Simulation summary

Cd3 S1 Te2 (Imm2)
functional: PBEsol
volume per atom: 30.8 Å³/atom

Ba2 O9 V3 (P2_1), (001) plane strained biaxially by -1%
functional: PBEsol
volume per atom: 14.4 Å³/atom
observed: unstrained Ba2 O9 V3 (P21): volume = 14.70 Å³/atom (diffraction)

Hf2 La1 Na1 O6 (R3)
functional: PBEsol
volume per atom: 13.2 Å³/atom

Nb1 Re2 V1 (Fm-3m)
functional: rev-vdW-DF2
volume per atom: 15.1 Å³/atom

Ge5 Si1 Sn6 (Cm)
functional: r²SCAN
volume per atom: 28.4 Å³/atom

Pd1 V5 (Cmmm)
functional: r²SCAN+SOC
volume per atom: 13.4 Å³/atom

Mg4TeSe3 (Pm-3m)
functional: HSE06
volume per atom: 21.9 Å³/atom

Mo1 Ni1 Ti2 (P4/mmm)
functional: EAM (force field)
volume per atom: 15.5 Å³/atom